{"formula": "Mg2VO3", "sg": "Immm, no. 71", "case": "at a temperature of 300 K", "xc": "r2SCAN+U", "median free path ℓ of the phonons that carry heat [nm]": 56, "median v_g of heat-carrying phonons [km s⁻¹]": 5.1, "median relaxation time of heat-carrying phonons [ps]": 11}
{"formula": "PtSeS", "sg": "P3m1, no. 156", "xc": "r2SCAN with spin–orbit coupling", "remark": "The undoped crystal's own electrons and holes change the coefficient by 10 μV/K or more up to 10¹⁸ per cm³ at 300 K, up to 10¹⁹ at 600 K and up to 10²⁰ at 900 K, and the second set's often at heavier doping and lower temperature too. Those values, of which some even have their sign reversed, hang on the gap, and on giving electrons and holes the same relaxation time. r2SCAN usually makes a gap too narrow. HSE06 gives these bands a gap of 0.58 eV", "Seebeck coefficient along a at zero doping and T = 300 K [μV K⁻¹]": -343, "Seebeck coefficient along a at zero doping and T = 600 K [μV K⁻¹]": -184, "Seebeck coefficient along a at zero doping and T = 900 K [μV K⁻¹]": -122, "thermoelectric power of the undoped crystal parallel to the c axis at room temperature [μV K⁻¹]": -74, "thermoelectric power of the undoped crystal parallel to the c axis at 600 K [μV K⁻¹]": -89, "thermoelectric power of the undoped crystal parallel to the c axis at 900 K [μV K⁻¹]": -94}
{"formula": "Rh6Sn5B2", "sg": "P-62m, no. 189", "xc": "r²SCAN", "phonon energy at 50% accumulation of the 77 K electrical resistivity [meV]": 14}
{"formula": "SrCa2F6", "sg": "I4/mmm, no. 139", "case": "positive charge carriers (holes)", "xc": "r2SCAN with spin–orbit coupling", "thermopower at 600 K for a doping level of 1e+18 cm⁻³ [μV K⁻¹]": 871, "thermopower at 600 K for a doping level of 1e+19 cm⁻³ [μV K⁻¹]": 673, "thermopower at 600 K for a doping level of 1e+20 cm⁻³ [μV K⁻¹]": 475, "thermopower at 600 K for a doping level of 1e+21 cm⁻³ [μV K⁻¹]": 281}
{"formula": "Bi4V2O11", "sg": "P-1, no. 2", "case": "CB electrons", "xc": "HSE06 with spin–orbit coupling", "thermopower at 600 K for a doping level of 1e+18 cm⁻³ [μV K⁻¹]": -671, "thermopower at 600 K for a doping level of 1e+19 cm⁻³ [μV K⁻¹]": -474, "thermopower at 600 K for a doping level of 1e+20 cm⁻³ [μV K⁻¹]": -282, "thermopower at 600 K for a doping level of 1e+21 cm⁻³ [μV K⁻¹]": -111}
{"formula": "KMnAs", "sg": "P4/nmm, no. 129", "case": "at a temperature of 300 K", "xc": "r2SCAN+rVV10", "median group velocity v_g of the heat carriers in the most thermally resistive direction [km s⁻¹]": 0.99, "κ-weighted median phonon lifetime for transport along the least conductive direction [ps]": 13}
{"formula": "BiGaZrO5", "sg": "C2/c", "case": "holes", "xc": "HSE06 with spin–orbit coupling", "maximum power factor divided by relaxation time at room temperature [×10¹⁰ W/(m K² s)]": 9.6, "maximum power factor divided by relaxation time at 600 K [×10¹⁰ W/(m K² s)]": 26, "maximum power factor divided by relaxation time at 900 K [×10¹⁰ W/(m K² s)]": 37}
{"formula": "orthorhombic digallium triselenide", "xc": "HSE06", "electronic part of the relative permittivity (ε_el)": 6.66, "refraction index": 2.58, "optical anisotropy Δn": 0.037, "normal-incidence reflectivity from ε_∞": 0.195, "electronic dipole polarizability [Å³ per formula unit]": 19.2, "measured": "Ga2Se3 (F-43m): refractive index = 2.7 (Wemple-DiDomenico fit to the index from reflectance below the gap); Ga2Se3 (phase not stated): electronic permittivity = 8.9"}
{"formula": "K4Fe2O5", "sg": "P2_1/c, no. 14", "xc": "r2SCAN+U", "E_hull [meV/atom]": 0.0, "ρ [g/cc]": 3.14}
{"formula": "La4Bi2O9", "sg": "P1, no. 1", "xc": "r²SCAN", "remark": "signs depend on the cell's orientation", "d32 coefficient for second-harmonic generation [pm/V]": -1.03, "d12 coefficient for second-harmonic generation [pm/V]": 0.92, "d31 coefficient for second-harmonic generation [pm/V]": -0.62, "d13 coefficient for second-harmonic generation [pm/V]": -0.03}
{"formula": "SrCoRuO6", "sg": "P312, no. 149", "xc": "r2SCAN+U and HSE06", "frequency of the strongest IR mode [cm^-1]": 642, "infrared intensity I_IR of the strongest IR-active phonon [km/mol]": 3281, "total integrated IR intensity [km/mol]": 6296, "wavenumber of the highest-lying longitudinal polar phonon [cm^-1]": 709}
{"formula": "VPS4", "sg": "C2/m", "xc": "r2SCAN+rVV10", "magnetic moment per atom [μB/atom]": 0.00}
{"formula": "NASICON-type magnesium titanium phosphate", "xc": "r²SCAN", "average self-force constant of Mg [N/m]": 109, "average self-force constant of Ti [N/m]": 410, "average self-force constant of P [N/m]": 984, "average self-force constant of O [N/m]": 355}
{"formula": "WMo2Se6", "sg": "P3m1", "case": "holes", "xc": "HSE06 with spin–orbit coupling", "thermopower at 600 K for a doping level of 1e+18 cm⁻³ [μV K⁻¹]": 507, "thermopower at 600 K for a doping level of 1e+19 cm⁻³ [μV K⁻¹]": 311, "thermopower at 600 K for a doping level of 1e+20 cm⁻³ [μV K⁻¹]": 144, "thermopower at 600 K for a doping level of 1e+21 cm⁻³ [μV K⁻¹]": 67}
{"formula": "Ba2Zn2As2O", "sg": "P6_3/mmc, no. 194", "xc": "r²SCAN", "electronic part of the relative permittivity (ε_el)": 9.83, "ε_0 − ε_∞": 9.57, "refraction index": 3.14, "optical anisotropy Δn": 0.713, "normal-incidence reflectivity from ε_∞": 0.267, "electronic dipole polarizability [Å³ per formula unit]": 29.0}
{"formula": "D023-ZrGa3", "xc": "r²SCAN", "one-dimensional rms displacement of Zr atoms at 0 K [Å]": 0.034, "one-dimensional rms displacement of Ga atoms at 0 K [Å]": 0.044}